Relaxed structures from a DFT study of interstitial Pd in ZrSiO4 (I41/amd)

They can include metastable forms and reference structures, such as a clean host or a free molecule. Learned potentials proposed many of the starting structures, and made any amorphous part.

A periodic cell (O64PdSi16Zr16, charge -1, net moment 1 μB), relaxed in DD-RSH-CAM with forces of up to 0.11 eV/Å left:
97
Lattice="6.6226 -6.6226 5.988 6.6226 6.6226 5.988 -6.6226 -6.6226 5.988" pbc="T T T"
O -1.222 -1.653 2.687
O 1.188 -2.001 2.755
Zr 3.343 1.683 3.746
Si -0.013 -1.715 3.763
O 3.35 -2.864 4.192
O 3.286 -0.422 4.161
O 0.026 -0.456 4.79
O -0.08 -2.874 4.89
Zr 0.005 -4.959 5.247
Si 3.307 -1.631 5.233
O -2.071 -4.892 5.62
O 4.482 -4.914 5.609
O -4.457 -4.817 5.605
O 2.084 -4.956 5.665
O 2.096 1.668 5.669
O 4.51 1.652 5.657
O 2.098 -1.649 6.311
O 4.518 -1.61 6.311
Si -3.248 -4.862 6.718
Si 3.305 -4.949 6.721
Zr -0.007 -1.645 6.741
Zr 6.627 -1.627 6.726
Si 3.304 1.662 6.737
Zr 6.587 4.891 6.742
O 6.247 -6.008 7.123
O 6.596 2.801 7.125
O 0.006 -6.153 7.169
O -0.007 -3.738 7.186
O 6.626 -3.668 7.167
O 6.638 0.427 7.166
Pd -4.961 -6.578 7.481
O 3.305 -6.153 7.8
O -2.929 -6.007 7.847
O -3.315 -3.668 7.801
O 3.318 -3.738 7.782
O 3.306 0.456 7.816
O 3.311 2.873 7.809
Zr -3.275 -8.355 8.225
Zr 3.323 -8.258 8.225
Si 0.007 -4.948 8.248
Si 6.558 -4.861 8.25
Zr 3.318 -1.647 8.226
Si 6.626 1.637 8.236
O -1.159 -8.259 8.64
O 1.241 -8.263 8.662
O -1.206 -1.611 8.656
O 1.213 -1.65 8.657
O 5.417 -1.62 8.654
O 7.835 -1.63 8.672
O 1.228 -4.955 9.304
O 5.382 -4.89 9.348
O 7.828 1.647 9.316
O 5.415 1.651 9.298
O -1.17 -4.913 9.359
O 7.768 -4.82 9.362
Si 0.025 -8.261 9.725
Zr 3.309 -4.959 9.721
Si 0.004 -1.63 9.735
Si 6.618 -1.632 9.736
Zr 3.315 1.676 9.73
Zr 9.928 1.674 9.73
O 3.332 -9.453 10.132
O 3.318 -7.045 10.148
O 3.392 -2.873 10.078
O 9.936 -2.847 10.161
O 3.285 -0.456 10.178
O 9.921 -0.427 10.159
O -0.002 -9.47 10.795
O 0.013 -7.049 10.797
O -0.039 -2.863 10.776
O 6.602 -2.831 10.824
O 0.026 -0.421 10.807
O 6.616 -0.422 10.808
Zr -0.031 -11.561 11.223
Si 3.316 -8.255 11.22
Zr 0.006 -4.947 11.227
Zr 6.617 -4.948 11.225
Si 3.323 -1.716 11.205
Si 9.909 -1.638 11.231
O 2.106 -4.975 11.64
O 4.518 -4.971 11.658
O 2.123 -2.005 12.212
O 2.099 -8.252 12.284
O 4.517 -8.244 12.302
O 4.533 -1.652 12.282
O 8.693 -1.641 12.294
O 11.094 -1.636 12.315
Si 3.308 -4.986 12.721
Zr 6.612 -1.636 12.73
O 6.628 -6.166 13.141
O 6.623 -3.75 13.147
O 3.295 -6.195 13.79
O 3.339 -3.821 13.832
Zr 3.307 -8.248 14.23
Si 6.629 -4.96 14.219
O 5.424 -4.97 15.3
O 7.838 -4.954 15.288

A periodic cell (O64PdSi16Zr16, charge -2), relaxed in DD-RSH-CAM with forces of up to 0.17 eV/Å left:
97
Lattice="6.6226 -6.6226 5.988 6.6226 6.6226 5.988 -6.6226 -6.6226 5.988" pbc="T T T"
Pd 1.247 0.163 1.163
O 1.248 -1.866 2.7
O -1.207 -1.695 2.671
Si 0.024 -1.712 3.731
Zr 3.258 1.677 3.756
O 3.256 -2.803 4.096
O 3.284 -0.422 4.158
O 0.01 -2.902 4.839
O 0.041 -0.494 4.795
Si 3.306 -1.646 5.222
Zr 0.15 -4.996 5.281
O 4.454 -4.556 5.357
O -4.336 -4.827 5.602
O 2.241 -5.083 5.71
O -1.945 -4.941 5.671
O 2.124 1.643 5.683
O 4.531 1.643 5.668
O 2.116 -1.688 6.319
O 4.525 -1.649 6.284
Si -3.162 -4.894 6.714
Zr 0.015 -1.672 6.72
Zr 6.632 -1.71 6.741
Zr 6.468 4.838 6.691
Si 3.628 -5.056 6.758
Si 3.33 1.632 6.753
O 5.221 -5.666 7.066
O 6.633 2.784 7.145
O 0.024 -6.207 7.194
O 0.071 -3.78 7.175
O 6.612 -3.685 7.221
O 6.652 0.394 7.166
O -3.154 -6.131 7.794
O 3.418 -3.799 7.822
O -3.243 -3.727 7.824
O 3.335 0.406 7.804
O 3.318 2.844 7.82
O 3.093 -6.21 7.897
Zr -3.302 -8.334 8.238
Si 6.465 -5.064 8.158
Zr 3.329 -1.709 8.223
Si 6.633 1.597 8.243
Zr 3.283 -8.252 8.261
Si 0.018 -4.985 8.253
O -1.207 -1.693 8.614
O -1.211 -8.322 8.673
O 1.203 -8.32 8.664
O 1.216 -1.672 8.679
O 5.413 -1.639 8.667
O 7.846 -1.649 8.687
O -1.205 -4.976 9.311
O 5.427 1.619 9.298
O 7.844 1.631 9.32
O 1.196 -4.957 9.354
O 5.414 -4.974 9.432
O 7.792 -4.835 9.396
Si 0.002 -8.314 9.742
Zr 3.313 -4.991 9.722
Si -0.027 -1.678 9.717
Si 6.622 -1.657 9.74
Zr 3.334 1.656 9.729
Zr 9.948 1.682 9.716
O 3.344 -9.471 10.131
O 3.335 -2.882 10.132
O 3.304 -7.077 10.188
O 9.92 -2.866 10.157
O 3.326 -0.463 10.175
O 9.96 -0.455 10.15
O 0.042 -9.498 10.822
O 0.005 -7.084 10.788
O -0.046 -2.906 10.776
O 6.587 -2.842 10.836
O -0.138 -0.492 10.796
O 6.634 -0.446 10.814
Si 3.324 -8.297 11.237
Zr -0.003 -5.009 11.218
Zr 6.645 -4.969 11.193
Si 3.337 -1.691 11.218
Si 9.874 -1.659 11.219
Zr -0.121 -11.61 11.314
O 2.101 -4.973 11.652
O 4.527 -4.991 11.67
O 2.121 -8.303 12.315
O 4.54 -8.295 12.293
O 2.13 -1.775 12.285
O 4.534 -1.677 12.305
O 8.669 -1.672 12.283
O 11.047 -1.69 12.324
Si 3.315 -4.994 12.716
Zr 6.617 -1.687 12.734
O 6.68 -6.218 13.12
O 6.656 -3.785 13.146
O 3.287 -6.212 13.771
O 3.327 -3.785 13.791
Zr 3.314 -8.271 14.226
Si 6.665 -5.014 14.21
O 5.405 -5.046 15.196
O 7.864 -5.015 15.287

A periodic cell (O64PdSi16Zr16, charge -3, net moment 1 μB), relaxed in DD-RSH-CAM with forces of up to 0.18 eV/Å left:
97
Lattice="6.6226 -6.6226 5.988 6.6226 6.6226 5.988 -6.6226 -6.6226 5.988" pbc="T T T"
O -1.232 -1.663 2.697
O 1.207 -1.791 2.759
Zr 3.397 1.643 3.642
Si -0.03 -1.688 3.77
O 3.355 -2.898 4.193
O 3.425 -0.472 4.162
O -0.027 -0.455 4.815
O -0.048 -2.879 4.86
Si 3.323 -1.662 5.238
Zr -0.016 -4.986 5.253
O -2.125 -4.973 5.548
O 4.492 -4.955 5.646
O 2.095 -4.945 5.623
O -4.497 -4.803 5.569
O 2.057 1.616 5.681
O 4.518 1.575 5.778
O 2.084 -1.658 6.281
O 4.501 -1.668 6.347
Si 3.279 -4.973 6.713
Zr -0.029 -1.698 6.75
Zr 6.612 -1.626 6.726
Zr 6.635 4.939 6.749
Si -3.188 -5.063 6.817
Si 3.259 1.619 6.755
O 0.2 -6.196 7.087
O 6.405 -6.04 7.168
O -0.132 -3.788 7.157
O 6.543 -3.663 7.167
O 6.638 0.391 7.202
O 6.64 2.798 7.164
O -3.329 -3.674 7.75
Pd -4.617 -6.471 7.772
O 3.266 -6.183 7.784
O 3.233 -3.761 7.78
O 3.236 0.416 7.848
O 3.266 2.848 7.817
O -1.937 -5.655 7.9
Zr -3.206 -8.412 8.247
Zr 3.328 -8.294 8.209
Si -0.335 -5.043 8.223
Zr 3.291 -1.663 8.248
Si 6.618 1.62 8.244
Si 6.455 -4.846 8.26
O -1.136 -8.301 8.632
O 1.19 -1.678 8.633
O 1.255 -8.286 8.674
O 7.808 -1.669 8.652
O -1.22 -1.639 8.681
O 5.383 -1.647 8.67
O 1.063 -5.061 9.257
O 5.249 -4.907 9.316
O 5.4 1.635 9.292
O 7.819 1.639 9.326
O 7.639 -4.809 9.372
O -1.167 -4.561 9.617
Si 0.042 -8.269 9.731
Zr 3.148 -4.988 9.685
Si 6.602 -1.66 9.723
Si 0.006 -1.628 9.742
Zr 9.921 1.621 9.742
Zr 3.276 1.663 9.77
O 3.34 -9.457 10.12
O 3.294 -7.058 10.145
O 3.334 -2.899 10.1
O 9.879 -2.862 10.139
O 3.253 -0.498 10.187
O 9.904 -0.452 10.162
O -0.007 -9.476 10.795
O -0.035 -7.064 10.8
O 0.07 -2.79 10.848
O 6.579 -2.841 10.822
O 0.039 -0.381 10.766
O 6.62 -0.441 10.772
Zr 0.04 -11.569 11.232
Si 3.304 -8.272 11.213
Zr 6.582 -4.955 11.227
Si 3.315 -1.734 11.237
Si 9.903 -1.674 11.22
Zr -0.031 -4.905 11.259
O 2.087 -5.005 11.628
O 4.499 -4.994 11.674
O 2.079 -8.265 12.264
O 4.507 -8.257 12.293
O 2.166 -2.008 12.294
O 4.561 -1.675 12.282
O 8.69 -1.695 12.283
O 11.081 -1.648 12.304
Si 3.285 -5.027 12.718
Zr 6.644 -1.618 12.706
O 6.599 -3.77 13.138
O 6.588 -6.202 13.16
O 3.266 -6.236 13.787
O 3.306 -3.859 13.835
Zr 3.287 -8.323 14.221
Si 6.594 -4.978 14.211
O 5.394 -4.968 15.294
O 7.805 -4.952 15.27

A periodic cell (O64PdSi16Zr16, charge -4), relaxed in DD-RSH-CAM:
97
Lattice="6.6226 -6.6226 5.988 6.6226 6.6226 5.988 -6.6226 -6.6226 5.988" pbc="T T T"
Pd 1.655 0.234 1.498
O 1.218 -1.846 2.691
O -1.201 -1.653 2.667
Zr 3.27 1.672 3.621
Si 0.013 -1.697 3.744
O 3.268 -2.797 4.109
O 3.344 -0.417 4.13
O 0 -2.885 4.848
O 0.031 -0.482 4.802
Si 3.311 -1.626 5.215
Zr 0.106 -4.993 5.299
O 4.532 -4.578 5.369
O -4.373 -4.704 5.517
O -2.045 -4.974 5.561
O 2.285 -5.047 5.688
O 2.105 1.625 5.68
O 4.556 1.598 5.792
O 2.107 -1.674 6.302
O 4.515 -1.636 6.294
Si 3.678 -5.058 6.731
Zr -0.007 -1.687 6.74
Zr 6.633 -1.664 6.731
Zr 6.571 4.922 6.736
Si -3.183 -5.031 6.784
Si 3.295 1.621 6.761
O 0.163 -6.214 7.114
O 5.336 -5.719 7.066
O -0.125 -3.805 7.167
O 6.615 -3.665 7.208
O 6.684 0.415 7.192
O 6.649 2.838 7.165
O 3.436 -3.805 7.801
O -3.304 -3.665 7.76
O 3.276 0.399 7.829
O 3.283 2.849 7.824
O 3.149 -6.214 7.854
O -2.025 -5.721 7.903
Zr -3.257 -8.322 8.232
Zr 3.301 -8.26 8.241
Si -0.368 -5.059 8.237
Si 6.494 -5.03 8.185
Zr 3.32 -1.686 8.228
Si 6.647 1.635 8.247
O -1.161 -8.32 8.652
O 1.237 -8.305 8.673
O 1.205 -1.674 8.666
O -1.203 -1.635 8.674
O 5.4 -1.629 8.66
O 7.828 -1.64 8.673
O 1.026 -5.047 9.279
O 5.429 1.647 9.28
O 7.845 1.664 9.34
O 5.355 -4.972 9.408
O 7.685 -4.704 9.451
O -1.22 -4.577 9.599
Si 0.032 -8.289 9.74
Zr 3.203 -4.994 9.67
Si 6.61 -1.644 9.728
Zr 9.963 1.688 9.733
Si 0.001 -1.626 9.753
Zr 3.326 1.68 9.764
O 3.389 -9.421 10.106
O 3.312 -2.885 10.119
O 9.88 -2.85 10.137
O 3.298 -7.047 10.176
O 3.28 -0.482 10.166
O 9.971 -0.448 10.162
O 0.055 -9.473 10.82
O -0.036 -7.07 10.794
O -0.032 -0.417 10.839
O 6.637 -0.424 10.78
O 0.044 -2.796 10.859
O 6.547 -2.798 10.851
Si 3.325 -8.267 11.227
Zr -0.029 -4.935 11.221
Zr 6.608 -4.942 11.193
Si 3.299 -1.697 11.223
Si 9.903 -1.666 11.216
Zr 0.044 -11.573 11.347
O 2.089 -4.959 11.616
O 4.505 -4.977 11.676
O 2.106 -8.263 12.282
O 4.534 -8.252 12.296
O 2.095 -1.848 12.276
O 4.513 -1.654 12.3
O 8.698 -1.682 12.284
O 11.096 -1.697 12.304
Si 3.287 -4.988 12.709
Zr 6.634 -1.637 12.716
O 6.659 -6.223 13.127
O 6.652 -3.774 13.131
O 3.249 -6.208 13.763
O 3.285 -3.785 13.791
Zr 3.302 -8.288 14.224
Si 6.639 -5.002 14.195
O 5.376 -5.025 15.161
O 7.83 -4.998 15.275

A periodic cell (O64PdSi16Zr16, charge +2, net moment 2 μB), relaxed in DD-RSH-CAM with forces of up to 0.15 eV/Å left:
97
Lattice="6.6226 -6.6226 5.988 6.6226 6.6226 5.988 -6.6226 -6.6226 5.988" pbc="T T T"
Pd 1.653 0.134 1.504
O -1.216 -1.72 2.664
O 1.217 -1.629 2.674
Si -0.02 -1.651 3.754
Zr 3.394 1.689 3.779
O 3.325 -0.456 4.129
O 3.341 -2.873 4.178
O 0.031 -2.858 4.817
O -0.03 -0.422 4.801
Zr 0.034 -4.963 5.226
Si 3.312 -1.641 5.244
O 4.482 -4.955 5.638
O -2.052 -4.853 5.578
O 2.101 1.645 5.615
O 2.093 -4.976 5.666
O 4.516 1.659 5.662
O -4.506 -5.029 5.865
O 2.098 -1.642 6.31
O 4.519 -1.63 6.317
Si 3.294 -4.966 6.748
Si -3.128 -4.862 6.738
Zr 0 -1.66 6.748
Zr 6.619 -1.638 6.746
Si 3.288 1.653 6.725
Zr 6.457 4.828 6.683
O 6.516 -3.727 7.129
O 6.632 0.436 7.148
O 6.625 2.836 7.144
O -0.012 -6.174 7.16
O 6.26 -6.136 7.196
O 0.001 -3.755 7.166
O 3.319 -6.174 7.822
O -2.952 -6.136 7.786
O 3.305 -3.755 7.816
O 3.29 0.451 7.808
O 3.284 2.86 7.804
O -3.209 -3.726 7.853
Si 0.013 -4.966 8.233
Si 6.435 -4.862 8.245
Zr 3.308 -1.661 8.231
Si 6.626 1.629 8.229
Zr -3.151 -8.418 8.3
Zr 3.288 -8.272 8.254
O -1.159 -8.321 8.671
O 1.231 -8.266 8.658
O 5.403 -1.663 8.668
O 7.823 -1.664 8.652
O -1.212 -1.631 8.664
O 1.209 -1.642 8.671
O 7.814 -5.028 9.116
O -1.175 -4.955 9.344
O 1.213 -4.976 9.316
O 5.414 1.645 9.279
O 7.831 1.652 9.306
O 5.358 -4.852 9.404
Si 0.048 -8.287 9.746
Si 6.619 -1.663 9.735
Si -0.005 -1.641 9.737
Zr 3.339 1.657 9.682
Zr 3.274 -4.963 9.754
Zr 9.916 1.624 9.753
O 3.273 -9.501 10.161
O 3.319 -7.077 10.158
O 3.274 -2.858 10.164
O 9.9 -2.872 10.16
O 9.916 -0.452 10.162
O 3.337 -0.422 10.181
O 0.029 -9.495 10.81
O 0.014 -7.075 10.807
O -0.033 -2.872 10.803
O 6.657 -2.878 10.809
O 6.61 -0.454 10.812
O -0.018 -0.457 10.852
Zr -0.089 -11.556 11.203
Si 3.31 -8.285 11.236
Zr 0.013 -4.998 11.219
Si 3.327 -1.651 11.228
Si 9.881 -1.664 11.223
Zr 6.592 -4.966 11.285
O 2.098 -4.97 11.663
O 4.516 -4.978 11.69
O 2.106 -8.287 12.317
O 4.526 -8.285 12.303
O 4.523 -1.721 12.318
O 11.089 -1.699 12.298
O 2.09 -1.629 12.308
O 8.699 -1.643 12.312
Si 3.303 -4.994 12.74
Zr 6.643 -1.65 12.715
O 6.639 -6.171 13.162
O 6.645 -3.764 13.165
O 3.298 -6.186 13.822
O 3.305 -3.788 13.825
Zr 3.309 -8.261 14.225
Si 6.642 -4.969 14.246
O 5.414 -4.964 15.307
O 7.829 -4.977 15.356

A periodic cell (O64PdSi16Zr16, charge +2, net moment 2 μB), relaxed in HSE06:
97
Lattice="6.6226 -6.6226 5.988 6.6226 6.6226 5.988 -6.6226 -6.6226 5.988" pbc="T T T"
Pd 1.653 0.13 1.503
O -1.222 -1.722 2.664
O 1.228 -1.641 2.675
Si -0.02 -1.654 3.754
Zr 3.388 1.684 3.776
O 3.321 -0.448 4.128
O 3.341 -2.879 4.18
O 0.032 -2.867 4.818
O -0.028 -0.416 4.799
Zr 0.032 -4.965 5.224
Si 3.31 -1.639 5.246
O 4.492 -4.953 5.637
O -2.051 -4.852 5.575
O 2.093 1.644 5.613
O 2.088 -4.975 5.667
O 4.522 1.66 5.663
O -4.519 -5.025 5.857
O 2.089 -1.642 6.311
O 4.526 -1.629 6.317
Si 3.297 -4.966 6.75
Si -3.134 -4.863 6.735
Zr -0.001 -1.657 6.749
Zr 6.62 -1.636 6.743
Si 3.287 1.653 6.725
Zr 6.466 4.835 6.686
O 6.52 -3.72 7.128
O 6.633 0.431 7.148
O 6.628 2.843 7.144
O -0.015 -6.182 7.159
O 6.251 -6.148 7.199
O -0.001 -3.747 7.164
O 3.322 -6.182 7.823
O -2.944 -6.148 7.783
O 3.308 -3.747 7.817
O 3.289 0.444 7.81
O 3.283 2.867 7.804
O -3.213 -3.721 7.854
Si 0.01 -4.966 8.232
Si 6.441 -4.862 8.246
Zr 3.308 -1.657 8.232
Si 6.628 1.63 8.23
Zr -3.16 -8.41 8.296
Zr 3.29 -8.275 8.252
O -1.165 -8.32 8.671
O 1.238 -8.265 8.657
O 5.396 -1.662 8.667
O 7.83 -1.665 8.651
O -1.219 -1.63 8.665
O 1.217 -1.642 8.67
O 7.826 -5.024 9.125
O -1.185 -4.953 9.344
O 1.219 -4.975 9.315
O 5.406 1.646 9.278
O 7.84 1.654 9.307
O 5.358 -4.851 9.407
Si 0.05 -8.286 9.747
Si 6.619 -1.663 9.735
Si -0.003 -1.639 9.736
Zr 3.334 1.656 9.684
Zr 3.275 -4.965 9.757
Zr 9.919 1.628 9.751
O 3.27 -9.51 10.161
O 3.321 -7.069 10.157
O 3.274 -2.867 10.163
O 9.897 -2.879 10.159
O 3.335 -0.416 10.182
O 9.916 -0.444 10.162
O 0.032 -9.502 10.811
O 0.013 -7.066 10.807
O -0.034 -2.879 10.802
O 6.66 -2.887 10.808
O 6.609 -0.447 10.812
O -0.015 -0.449 10.854
Zr -0.081 -11.561 11.206
Si 3.31 -8.286 11.235
Zr 0.01 -4.995 11.22
Si 3.327 -1.654 11.228
Si 9.879 -1.663 11.223
Zr 6.595 -4.967 11.285
O 2.09 -4.969 11.663
O 4.524 -4.977 11.691
O 2.099 -8.288 12.318
O 4.533 -8.284 12.303
O 4.529 -1.722 12.318
O 11.095 -1.698 12.298
O 2.079 -1.64 12.307
O 8.692 -1.642 12.313
Si 3.301 -4.993 12.74
Zr 6.64 -1.652 12.717
O 6.641 -6.179 13.16
O 6.647 -3.755 13.165
O 3.297 -6.192 13.822
O 3.301 -3.779 13.825
Zr 3.31 -8.259 14.227
Si 6.643 -4.97 14.245
O 5.407 -4.963 15.307
O 7.836 -4.978 15.357

A periodic cell (O64PdSi16Zr16, charge +1, net moment 1 μB), relaxed in HSE06 with forces of up to 0.18 eV/Å left:
97
Lattice="6.6226 -6.6226 5.988 6.6226 6.6226 5.988 -6.6226 -6.6226 5.988" pbc="T T T"
O -1.22 -1.724 2.66
O 1.217 -1.681 2.655
Si -0.009 -1.664 3.74
Zr 3.346 1.68 3.766
O 3.301 -0.443 4.114
O 3.325 -2.873 4.157
O 0.035 -2.87 4.817
O -0.021 -0.429 4.79
Zr 0.043 -4.962 5.22
Si 3.309 -1.64 5.224
O 2.101 -4.979 5.649
O -2.021 -4.851 5.583
O 4.507 -4.939 5.622
O 2.104 1.64 5.645
O -4.461 -4.915 5.706
O 4.524 1.643 5.654
O 2.096 -1.638 6.302
O 4.529 -1.635 6.295
Si 3.311 -4.968 6.73
Si -3.146 -4.852 6.709
Zr 0.002 -1.654 6.735
Zr 6.626 -1.647 6.73
Si 3.306 1.646 6.734
Zr 6.534 4.852 6.7
O 6.592 -3.733 7.134
O 6.639 0.422 7.14
O 6.609 2.831 7.131
O -0.004 -6.177 7.151
O 6.247 -6.145 7.198
O 0.006 -3.742 7.161
Pd -4.981 -6.408 7.359
O 3.322 -6.184 7.804
O -2.97 -6.14 7.753
O -3.251 -3.718 7.84
O 3.307 -3.747 7.79
O 3.311 0.436 7.818
O 3.301 2.863 7.807
Zr -3.224 -8.385 8.24
Zr 3.302 -8.278 8.239
Si 0.003 -4.963 8.228
Zr 3.313 -1.665 8.226
Si 6.629 1.625 8.221
Si 6.51 -4.88 8.267
O 1.23 -8.27 8.648
O 5.408 -1.653 8.646
O -1.19 -8.31 8.654
O 1.222 -1.652 8.661
O 7.84 -1.661 8.653
O -1.214 -1.622 8.657
O -1.199 -4.952 9.328
O 1.217 -4.972 9.305
O 7.775 -4.901 9.326
O 5.415 1.637 9.28
O 7.849 1.656 9.29
O 5.35 -4.869 9.368
Si 0.026 -8.284 9.726
Zr 3.287 -4.972 9.733
Si 6.621 -1.651 9.727
Si 0.002 -1.644 9.73
Zr 9.933 1.637 9.732
Zr 3.332 1.652 9.707
O 3.291 -9.497 10.139
O 3.321 -7.067 10.147
O 3.332 -2.884 10.111
O 9.918 -2.875 10.157
O 3.307 -0.44 10.193
O 9.932 -0.443 10.156
O 0.015 -9.5 10.796
O 0.007 -7.068 10.795
O -0.042 -2.882 10.79
O 6.625 -2.855 10.821
O 0.015 -0.448 10.842
O 6.621 -0.43 10.797
Zr -0.053 -11.562 11.201
Si 3.313 -8.284 11.222
Zr 0.009 -4.989 11.204
Zr 6.611 -4.954 11.246
Si 3.321 -1.704 11.216
Si 9.906 -1.661 11.224
O 2.093 -4.968 11.652
O 4.524 -4.98 11.665
O 2.099 -8.281 12.302
O 4.533 -8.29 12.295
O 2.101 -1.853 12.281
O 4.533 -1.704 12.302
O 11.119 -1.693 12.299
O 8.703 -1.646 12.303
Si 3.31 -4.992 12.724
Zr 6.631 -1.647 12.714
O 6.64 -6.184 13.144
O 6.644 -3.752 13.153
O 3.302 -6.198 13.804
O 3.339 -3.793 13.825
Zr 3.314 -8.261 14.222
Si 6.642 -4.973 14.222
O 5.418 -4.975 15.299
O 7.84 -4.979 15.323

A periodic cell (O64PdSi16Zr16, charge -3, atomic moments summing to 0.8 μB), relaxed in r2SCAN:
97
Lattice="6.6226 -6.6226 5.988 6.6226 6.6226 5.988 -6.6226 -6.6226 5.988" pbc="T T T"
Pd 1.359 0.137 1.236
O 1.165 -2.097 2.693
O -1.251 -1.658 2.694
Si 0.007 -1.739 3.732
Zr 3.275 1.688 3.736
O 3.239 -2.796 4.111
O 3.251 -0.379 4.181
O 0.089 -0.487 4.774
O -0.046 -2.906 4.875
Si 3.306 -1.628 5.22
Zr 0.172 -4.985 5.279
O 4.501 -4.508 5.372
O -1.935 -4.902 5.641
O -4.349 -4.787 5.602
O 2.252 -5.062 5.715
O 4.542 1.644 5.66
O 2.115 1.671 5.69
O 2.115 -1.691 6.329
O 4.545 -1.626 6.272
Si 3.663 -5.058 6.739
Si -3.143 -4.851 6.705
Zr 0.021 -1.664 6.725
Zr 6.645 -1.704 6.737
Si 3.337 1.642 6.747
Zr 6.503 4.872 6.737
O 5.271 -5.744 7.046
O 6.614 2.784 7.12
O 0.042 -6.194 7.192
O 0.082 -3.751 7.193
O 6.613 -3.685 7.232
O 6.678 0.384 7.171
O -3.044 -6.072 7.785
O 3.465 -3.789 7.806
O -3.232 -3.669 7.807
O 3.346 0.406 7.798
O 3.332 2.862 7.816
O 3.094 -6.203 7.873
Zr -3.355 -8.291 8.221
Zr 3.282 -8.244 8.248
Si 6.525 -5.098 8.15
Zr 3.339 -1.705 8.215
Si 6.659 1.607 8.237
Si 0.03 -4.97 8.258
O -1.197 -1.658 8.626
O -1.2 -8.27 8.67
O 1.226 -8.316 8.666
O 1.244 -1.661 8.694
O 5.412 -1.622 8.662
O 7.863 -1.644 8.704
O -1.197 -4.946 9.32
O 1.227 -4.936 9.345
O 5.436 1.633 9.284
O 7.868 1.619 9.325
O 5.433 -5.006 9.408
O 7.817 -4.765 9.393
Si 0.009 -8.292 9.737
Zr 3.333 -4.987 9.713
Si -0.008 -1.657 9.735
Si 6.621 -1.651 9.745
Zr 3.359 1.667 9.728
Zr 9.977 1.722 9.706
O 3.356 -9.471 10.133
O 3.374 -2.89 10.112
O 3.296 -7.052 10.19
O 9.946 -2.856 10.162
O 3.325 -0.441 10.173
O 9.977 -0.418 10.167
O 0.069 -9.489 10.816
O 0.023 -7.057 10.788
O -0.054 -2.901 10.774
O 6.562 -2.847 10.836
O -0.097 -0.456 10.81
O 6.625 -0.427 10.814
Si 3.327 -8.283 11.235
Zr 0.01 -4.988 11.221
Zr 6.657 -4.965 11.19
Si 3.332 -1.694 11.203
Si 9.884 -1.641 11.226
Zr -0.05 -11.598 11.325
O 2.108 -4.964 11.639
O 4.552 -4.99 11.671
O 2.087 -1.836 12.216
O 2.115 -8.294 12.311
O 4.557 -8.26 12.287
O 4.534 -1.66 12.287
O 8.654 -1.666 12.273
O 11.062 -1.686 12.329
Si 3.321 -4.984 12.715
Zr 6.594 -1.671 12.751
O 6.709 -6.216 13.114
O 6.661 -3.765 13.154
O 3.289 -6.22 13.759
O 3.319 -3.784 13.789
Zr 3.323 -8.244 14.236
Si 6.677 -5.006 14.209
O 5.403 -5.062 15.179
O 7.885 -5.008 15.286
